Calculated properties

[r2SCAN meta-GGA] Bi2O3 [C2/c]: r2SCAN electronic dielectric constant = 5.78
[r2SCAN meta-GGA] HgTaF6 [#2]: r2SCAN electronic dielectric constant = 2.40
[r2SCAN meta-GGA] RhSbSe [#198]: r2SCAN electronic dielectric constant = 19.48
[r2SCAN meta-GGA] strontium zirconate (SrZrO3) [#20]: r2SCAN electronic dielectric constant = 3.90
[r2SCAN meta-GGA] indium monoselenide (InSe) [#12]: r2SCAN electronic dielectric constant = 6.42; vs experimental value: InSe (phase not stated): electronic permittivity = 4.9 (along c)
[r2SCAN meta-GGA] NbO(PO4) [P4/n]: r2SCAN electronic dielectric constant = 3.82
[r2SCAN meta-GGA] aluminum phosphate (AlPO4) [#62]: r2SCAN electronic dielectric constant = 1.93; vs experimental value: AlPO4 (P3221): electronic permittivity = 2.35 (along c, optical value quoted from Weber's handbook)
[r2SCAN meta-GGA] magnesium metasilicate (MgSiO3) [#69]: r2SCAN electronic dielectric constant = 2.11; vs experimental value: MgSiO3 (Pbca): electronic permittivity = 2.69 (along b, 60 K, polarised infrared reflectance)
[r2SCAN meta-GGA] Cs8AuTl3In5Ga3 [P63]: r2SCAN electronic dielectric constant = 9.40
[r2SCAN meta-GGA] zinc thioaluminate (ZnAl2S4) [#227]: r2SCAN electronic dielectric constant = 5.80
[r2SCAN meta-GGA] ScSn2SbS6 [#1]: r2SCAN electronic dielectric constant = 8.75
[r2SCAN meta-GGA] InVO4 [P21/c]: r2SCAN electronic dielectric constant = 5.78
[r2SCAN meta-GGA] Rb3SeS2 [#55]: r2SCAN electronic dielectric constant = 3.85
[r2SCAN meta-GGA] Re3HSe4 [P-1]: r2SCAN electronic dielectric constant = 9.47
[r2SCAN meta-GGA] vanadyl arsenate (VO(AsO4)) [#62]: r2SCAN electronic dielectric constant = 4.14
[r2SCAN meta-GGA] BaWS4 [#88]: r2SCAN electronic dielectric constant = 5.30
[r2SCAN meta-GGA] zircon-type scandium vanadate: r2SCAN electronic dielectric constant = 4.66
[r2SCAN meta-GGA] Li2Ca2NdYF12 [#143]: r2SCAN electronic dielectric constant = 2.39
[r2SCAN meta-GGA] RbLi3TiS4 [#215]: r2SCAN electronic dielectric constant = 3.22
[r2SCAN meta-GGA] magnesium hexafluorosilicate (MgSiF6) [#148]: r2SCAN electronic dielectric constant = 1.89
[r2SCAN meta-GGA] calcium carbide (CaC2) [#3]: r2SCAN electronic dielectric constant = 6.29
[r2SCAN meta-GGA] NbO2I [Pnma]: r2SCAN electronic dielectric constant = 6.14
[r2SCAN meta-GGA] La4SbO4I [#12]: r2SCAN electronic dielectric constant = 7.11
[r2SCAN meta-GGA] Ti2B2O7 [#12]: r2SCAN electronic dielectric constant = 5.31
[r2SCAN meta-GGA] aluminum nitride (AlN) [#223]: r2SCAN electronic dielectric constant = 3.60; vs experimental value: AlN (P63mc): electronic permittivity = 4.6
[r2SCAN meta-GGA] tellurium trioxide (TeO3) [#227]: r2SCAN electronic dielectric constant = 3.35
[r2SCAN meta-GGA] potassium cyanide (KCN) [#186]: r2SCAN electronic dielectric constant = 1.71
[r2SCAN meta-GGA] yttrium phosphate (YPO4) [#189]: r2SCAN electronic dielectric constant = 3.17
[r2SCAN meta-GGA] ZnBe2Si3N6 [C222]: r2SCAN electronic dielectric constant = 4.51
[r2SCAN meta-GGA] SrO2 [P1]: r2SCAN electronic dielectric constant = 3.46
[r2SCAN meta-GGA] niobium dioxyfluoride (NbO2F) [#99]: r2SCAN electronic dielectric constant = 3.29
[r2SCAN meta-GGA] MgS [P42/mmc]: r2SCAN electronic dielectric constant = 4.24; vs experimental value: MgS (rock-salt, Fm-3m): electronic permittivity = 5.11